DFT results

Crystal & Space group & System & Functional & Remark & Result & lab value \\
\hline
monoclinic GeSiN2O & Cm & - & DFT-PBEsol & doubtful: it includes the strain energy of another functional's geometry & formation energy per atom -1.13 eV atom⁻¹ & - \\
hexagonal NbWS2Te2 & P-6m2 & Ga_W, 1-in-4 replacement & rev-vdW-DF2 & - & mean density of states in a window of roughly ±0.4 eV centred on EF 0.469 states/eV per atom & - \\
rutile magnesium fluoride & P4_2/mnm & (110) facet, film thickness 13.1 Å & HSE06@PBE & - & electron affinity 2.52 eV & - \\
rock salt zirconium monocarbide & - & (001) facet, film thickness 18.7 Å & DFT-PBE & - & work function Φ 4.05 eV & ZrC (Fm-3m): work function 3.8 eV \\
HfTiO4 & Pc & - & DFT-PBEsol & doubtful & formation energy per atom -3.32 eV atom⁻¹ & HfTiO4 (orthorhombic alpha-PbO2 type, disordered, Pbcn): formation enthalpy -2034 kJ/mol (powder, 298 K, oxide-melt solution calorimetry with tabulated oxide enthalpies) \\
Sc2CN & P4/mmm & (110) surface, 9.2 Å film & DFT-r2SCAN & - & work function Φ 4.20 eV & - \\
hexagonal gallium(II) selenide & P6_3/mmc & (11-20) facet, film thickness 7.7 Å & DFT-PBE & - & average distance from each atom to its closest neighbor 2.595 angstrom; distance between the top and bottom atomic planes of the slab 7.056 angstrom; shortest interatomic contact 2.464 angstrom & - \\
Ba3ZrTiSnO9 & Amm2 & - & PBE+U & doubtful & directionally averaged hole effective mass (harmonic mean) 1.354 m_0 & - \\
B2 potassium chloride & - & (110) facet, film thickness 15.9 Å & DFT-r2SCAN & - & electron affinity 0.72 eV & KCl (Fm-3m): electron affinity 0.4 eV \\
monoclinic PdNiSi2 & P2_1/m & (010) facet, film thickness 10.2 Å & MACE-MPA-0 (machine-learned potential) & - & γ_surf 1.57 J/m² & - \\
trigonal ScAgSn & P31m & Al_Sn (next to 6 Ag and 3 Sc), 1-in-9 replacement & r2SCAN+SOC & doubtful: it includes the strain energy of another functional's geometry & energy of substitution 0.06 eV & - \\
AuCuSn2 & Imm2 & (010) surface, 10.7 Å film & PW91 & - & work function Φ 4.27 eV & - \\
orthorhombic Ga3P2As & Imm2 & (100) facet, film thickness 3.9 Å & DFT-PBEsol & - & electron affinity 3.78 eV & - \\
orthorhombic Ga2HfZrP4F2 & Imm2 & - & r2SCAN+D3(BJ) & - & average volume per atom 18.8 Å^3/atom & - \\
monoclinic Sb4Se3Te3 & C2/m & (010) facet, film thickness 6.2 Å & DFT (LDA) & doubtful: it includes the strain energy of another functional's geometry & γ_surf 0.71 J/m² & - \\
rhombohedral K2CaC2O6 & R-3m & neutral V_K, supercell size: 33 atoms & DFT-PBE & doubtful: the moment doesn't fit the electron count, so bands are partly filled on this k-mesh & calculated max. energy gap near EF 4.485 eV; calculated highest occupied to lowest unoccupied eigenvalue gap 0.000 eV & - \\
AgO4I & I41/a & (001) surface, 11.7 Å film & DFT-PBEsol & doubtful & work function Φ 7.11 eV & - \\
orthorhombic WMoTe4 & Pmma & sheet, layer count 2 & vdW-DF & - & electron affinity 3.95 eV & - \\
monoclinic BiSbN2F2 & C2/c & sheet, layer count 2 & DFT (LDA) & - & cleaving energy 0.42 J/m² & - \\
monoclinic NbWS2Se2 & Cm & sheet, layer count 2 & r2SCAN+D3(BJ) & - & cleaving energy 0.54 J/m² & - \\
rhombohedral Zr2BC & R-3m & (10-10) facet, film thickness 3.9 Å & WC & doubtful: it includes the strain energy of another functional's geometry & γ_surf 2.75 J/m² & - \\
tetragonal CuBiOTe & P4/nmm & (100) facet, film thickness 6.0 Å & PBE+D3 & - & work function Φ 3.65 eV & - \\
trigonal TaNbC & P3m1 & neutral V_Ta, supercell size: 27 atoms & DFT-PBEsol & - & average outward movement of the atoms coordinating the defect site 0.078 angstrom; maximum host-atom displacement 0.078 angstrom & - \\
monoclinic Rb2B2SeS5 & P2_1 & - & DFT-r2SCAN & - & mean nearest-neighbour (NN) separation for selenium 2.120 angstrom; mean nearest-neighbour (NN) separation for sulfur 1.916 angstrom & - \\
trigonal NiAgIn3 & P3m1 & - & DFT-PBE & - & lowest zone-center optical phonon frequency (negative if imaginary) 66.55 1/cm & - \\
trigonal CaCuAlSb2 & P3m1 & (11-20) facet, film thickness 6.6 Å & DFT-PBEsol & - & average distance from each atom to its closest neighbor 2.687 angstrom; distance between the top and bottom atomic planes of the slab 4.856 angstrom; shortest interatomic contact 2.529 angstrom & - \\
hexagonal KMgSb & P6_3mc & (10-10) facet, film thickness 8.3 Å & PBE0@PBE & - & calculated smallest direct gap 1.958 eV & - \\
trigonal Cd2SeTe & P3m1 & As_Te, 1-in-9 replacement & PET-OMat-S (machine-learned potential) & - & energy of substitution 1.11 eV & - \\
tetragonal silicon dioxide & I4_1/amd & (100) facet, film thickness 3.5 Å & HSE06@PBE & - & calculated smallest direct gap 7.170 eV & bulk SiO2 (P42/mnm): optical gap 8.75 eV (single crystal, 290 K, optical absorption threshold) \\
rhombohedral MgZnGe2O6 & R3 & - & DFT-PBE & - & low-frequency dielectric constant 14.2 & - \\
cryolite-type Na3ScCl6 & - & - & MACE-MPA-0 (machine-learned potential) & - & average volume per atom 24.6 Å^3/atom & - \\
HfWN2 & P-6m2 & - & DFT-PBEsol & doubtful: it includes the strain energy of another functional's geometry & formation energy per atom -1.28 eV atom⁻¹ & - \\